With SOGGA, we obtain for tetragonal MgCsH2F [P4/mmm] a volume of 15 Å³ per atom. With mBEEF, we obtain for SrPt3Ga2 [P6/mmm] a density of states within about 0.2 eV of the Fermi level of 0.244 states/eV per atom. With GFN1-xTB (tight binding), we obtain for tetragonal ordered AlP0.5As0.5 [P-4m2] (under 8 GPa) a volume of 20 Å³ per atom. With DFT-PBEsol, we obtain for orthorhombic AlAg2MgBa [Imm2] (remark: without LO-TO splitting) a highest zone-center phonon frequency of 258 cm⁻¹. With DFT-r2SCAN, we obtain for Co2AgGa2 [P-3m1] a lowest optical phonon at the zone centre (negative if imaginary) of -214.0 cm⁻¹. Calculations on tetragonal InSbS2 [P4/mmm] with DFT-HSE06 yield a volume of 23 Å³ per atom. Calculations on cubic ordered MgZn0.75Cd0.25In [P-43m] with DFT-r2SCAN yield a density of states within about 0.4 eV of the Fermi level of 0.336 states/eV per atom, a highest zone-centre vibration of the computed cell of 216.9 cm⁻¹ and an energy of mixing from MgZnIn and MgCdIn in the F-43m structure of 1.743 meV/atom. Calculations on rhombohedral GaPtCa2O6 [R-3] (under 4 GPa) with DFT-r2SCAN yield a lowest optical phonon at the zone centre (negative if imaginary) of 62.57 cm⁻¹. With vdW-DF2, we obtain for Ag3Y6Al2In [Immm] (remark: doubtful: it includes the strain energy of another functional's geometry) a formation energy of -0.4 eV per atom. Calculations on cubic AlMgCu6 [Fm-3m] with DFT-r2SCAN yield a lowest optical phonon at the zone centre (negative if imaginary) of 88.02 cm⁻¹. With PET-MAD-S 1.6 (machine-learned potential), we obtain for monoclinic AlWS4 [C2/m] a lowest optical phonon at the zone centre (negative if imaginary) of 88.27 cm⁻¹. Calculations on orthorhombic WBa2O5 [Pnma] (uniaxially strained by +3% along [001]) with r2SCAN+D3(BJ)-ATM+SOC yield a volume of 15 Å³ per atom. Calculations on rhombohedral IrCsS2 [R3m] with r2SCAN+D3(BJ)-ATM yield a mean electronic relative permittivity of 8.115 and a long-wavelength refractive index (mean over directions) of 2.849. Calculations on orthorhombic NiMoZrSi3 [Amm2] with DFT-PBEsol yield a density of states within about 0.2 eV of the Fermi level of 0.450 states/eV per atom, a shear modulus (Hill average) of 78.05 GPa, a Young's modulus (Hill average) of 201.7 GPa, a Poisson's ratio (Hill average) of 0.292, a longitudinal speed of sound in a polycrystal of 6.531 km/s and a transverse speed of sound in a polycrystal of 3.540 km/s. When unstrained TaNO (C2/m) is measured, the smallest direct gap is 2.59 eV (powder, optical). With DFT (LDA), we obtain for gamma-TaNO (-0.8% equibiaxial strain in (001)) a calculated smallest direct gap of 2.362 eV. With DFT-r2SCAN, we obtain for rhombohedral PbZrCaSrO6 [R3] (uniaxially strained by +0.8% along [1-100]) a lattice constant a of 5.842 Å, a lattice constant c of 14.37 Å, a density of 6.158 g/cm³, a mean distance to the nearest neighbour of 2.164 Å, a shortest distance from Ca to its first shell of neighbours of 2.382 Å and a longest distance from Ca to its first shell of neighbours of 2.477 Å.